First-principles data

Calculations on SeO$_2$ (Pmc2$_1$, No. 26) with HSE06+D3 yield a lattice constant a of 5.070 Å, a lattice constant b of 4.507 Å and a lattice constant c of 7.785 Å.
Calculations on a P substitutional on O (P$_{O}$) (site 4 of 4) in lithium indium tungsten oxide (LiInW$_2$O$_8$) (C2/c, No. 15) (site fraction 1/32) with DFT-HSE06 yield a calculated widest gap near the Fermi level of 1.957 eV, a calculated gap between filled and empty levels of 1.957 eV, a net spin moment of the cell of 1 μB and a largest spin moment on one atom of 0.461 μB.
Calculations on a Mg substitutional on Zn (Mg$_{Zn}$) (site 1 of 3) in cadmium zinc selenide (CdZn$_3$Se$_4$) (Cm, No. 8) (site fraction 1/12) with CAM-B3LYP yield a calculated widest gap near the Fermi level of 4.566 eV and a calculated gap between filled and empty levels of 4.566 eV. When CdZn3Se4 (alloy, F-43m) is measured, the band gap is 2.46 eV (film, 15 K, photoluminescence).
With HSEsol, we obtain for BaLaS$_2$F(100) surface (P4/nmm, No. 129) (film 8.3 angstroms in thickness) an ionization energy of 5.64 eV.